Calculated properties

We ran r2SCAN+rVV10 on monoclinic Ac2Cu in C2/m, #12 and found that its volume per atom is 32.9 Å3/atom.
When monoclinic RhAuBi4 in C2/m, #12 is calculated with r2SCAN+rVV10, the volume per atom is 25.9 Å3/atom.
When Zr6C2N in P42/mnm is calculated with r2SCAN meta-GGA, the volume per atom is 16.8 Å3/atom.
Measurements on GeO2 (P42/mnm) find a volume of 9.20 Å³/atom (diffraction). When rutile GeO2 in P42/mnm is calculated with r2SCAN+U, the volume per atom is 9.3 Å3/atom.